When Fe2CuCo2Pt4 intermetallic (space group C2/m, monoclinic) is calculated with EAM (force field), the atomic volume is 12.6 Å^3/atom.
We ran DFT-PBEsol on Co4Hf6Si3Ge3 (space group Amm2, orthorhombic) and found that its atomic volume is 15.2 Å^3/atom.
When Sn4Pb3GeSe2Te6 (space group Pm) is calculated with DFT-PBEsol, the atomic volume is 30.2 Å^3/atom.
We ran DFT-PBEsol on Ho2CN2O2 (space group P-3m1, trigonal) and found that its atomic volume is 13.5 Å^3/atom.
We ran rVV10 on ScBiSe3 (scandium bismuth selenide) (space group Cm, monoclinic) and found that its atomic volume is 27.2 Å^3/atom.
We ran DFT-r2SCAN on AlLi2BSe4 (space group C2, monoclinic) and found that its atomic volume is 20.5 Å^3/atom.
We ran PET-OMat-S (machine-learned potential) on Au4Zn intermetallic (space group R-3m, rhombohedral) and found that its atomic volume is 17.4 Å^3/atom.
When Sr2TaN3 (strontium tantalum nitride) (space group C2/c, monoclinic) is calculated with DFT-PBEsol, the atomic volume is 17.4 Å^3/atom. In experiments on it, the volume is 17.68 Å³/atom (diffraction).